Task: estimate the PET-OMAD-S (machine-learned potential) result for CdSb in Pbca (+1% biaxial strain in the (001) plane).
Answer: volume 28.6 Å³ per atom
Experiment gives unstrained CdSb (Pbca) a volume of 28.46 Å³/atom (diffraction).

Q: What does r2SCAN meta-GGA give for HgCl in I4/mmm (+2% biaxial strain in the (100) plane, other dimensions held)?
A: The mean electron mass is 0.78 electron masses.

Q: What does r2SCAN meta-GGA give for trigonal ZnCd4MgS6 in P3m1 (-2.4% equibiaxial strain in (10-10))?
A: The lattice constant c is 19.56 Å, the density is 4.316 g/cm³, the mean distance to the nearest neighbour is 2.449 Å, the shortest distance from Cd to its first shell of neighbours is 2.508 Å, the longest distance from Cd to its first shell of neighbours is 2.528 Å and the strain normal to the (10-10) plane is 2.723 %.

Q: What does r2SCAN meta-GGA give for monoclinic Ga5InN6 in Cm?
A: The lattice constant a is 16.94 Å, the lattice constant b is 3.241 Å, the lattice constant c is 5.280 Å, the density is 6.273 g/cm³, the mean distance to the nearest neighbour is 1.959 Å and the β of the conventional cell is 90.09 °.

Q: What does DFT (PBEsol) give for tetragonal ZrPbO2Se in P4/mmm (7.5 GPa)?
A: The hole mass (harmonic mean over directions) is 0.157 m_e.

Task: estimate the non-SCC DFTB (tight binding) result for beta-tridymite SiO2 (uniaxial ε_[11-20] = +2.4%, ε⊥ = 0).
Answer: energy relative to the unstrained cell 6.926 meV/atom and uniaxial stress, positive in tension 5.635 GPa

Task: estimate the DFT (PBEsol) result for zinc-blende InSb in F-43m (-1.2% [111] uniaxial strain).
Answer: calculated band gap 0.00 eV
In experiments on unstrained InSb (cubic, F-43m), the band gap is 0.18 eV (300 K).

Q: What does r2SCAN+D3(BJ) give for RuO4 in C2/c (+1.5% biaxial strain in the (100) plane)?
A: The mean electron mass is 2.44 electron masses.

Task: estimate the GW (G0W0 from PBE) result for zinc-blende InP in F-43m.
Answer: calculated band gap 0.94 eV
As measured, it has a band gap of 1.34 eV (298 K).

Task: estimate the DFT (PBE) result for NaLaBiI in P4/mmm.
Answer: lowest optical phonon at the zone centre (negative if imaginary) 30.45 cm⁻¹

Q: What does optB88-vdW give for L12 Pt3Fe (remark: not the ground state; doubtful: it includes the strain energy of another functional's geometry)?
A: The energy of formation is -0.19 eV per atom.
When Pt3Fe (Pm-3m) is measured, the formation enthalpy is -82.6 kJ/mol, or -0.214 eV per atom (give or take 0.024).

Task: estimate the PET-OMat-S (machine-learned potential) result for rhombohedral Au3K3Sb2 in R-3m (-0.75% [0001] uniaxial strain).
Answer: energy relative to the unstrained cell 0.165 meV/atom and uniaxial stress, positive in tension -0.221 GPa